Calculated properties

| Compound | Symmetry | System | Theory | Remark | Calculated band-gap energy [eV] | observed |
|---|---|---|---|---|---|---|
| tetragonal PbHf2W2S6 | P4/mmm | - | RPBE | - | 0.0 | - |
| 3R-WS2 | R3m | -1.2% biaxial strain in the (0001) plane | vdW-DF-C09 | - | 0.9 | unstrained WS2 (3R, R3m): optical gap = 2.07 eV |
| orthorhombic bromine trifluoride | Cmc2_1 | ε_[001] = +3%, uniaxial | HSE06@PBE | - | 4.0 | - |
| GaInO3 | C2/m | at 8 GPa | HSE06@PBE | - | 3.3 | GaInO3 (β-Ga2O3 type, C2/m) at ambient pressure: band gap = 3.3 eV (approximate) |
| tetragonal ordered In0.25Ga0.75N | P-4m2 | +2.4% (001) biaxial strain | DFT (PBEsol) | - | 0.8 | In0.25Ga0.75N (alloy, wurtzite, P63mc): band gap = 2.71 eV (film, spectroscopic ellipsometry) |
| tetragonal InAl2Bi3 | I-4m2 | - | hybrid DFT (HSE06) | - | 0.0 | - |
| rutile tin dioxide | - | - | hybrid DFT (HSE06) | - | 2.7 | band gap = 3.7 eV (rutile) |
| zinc-blende InSb | F-43m | +1% uniaxial strain along [001] | HSE03 | - | 0.0 | unstrained InSb (sphalerite, F-43m): band gap = 0.18 eV (at Γ) |
| tetragonal PbGe4Se2Te3 | I4mm | - | hybrid DFT (HSE06) | - | 0.3 | - |
| trigonal Mo2SSe2Te | P3m1 | +0.75% (0001) biaxial strain | GW (G0W0@PBE) | doubtful | 0.8 | - |
| monoclinic rubidium hydroxide | P2_1/m | +0.8% (001) biaxial strain | B3LYP | - | 4.9 | - |
| trigonal Y2Ag2MgSn | P3m1 | - | DFT (PBE) | - | 0.0 | - |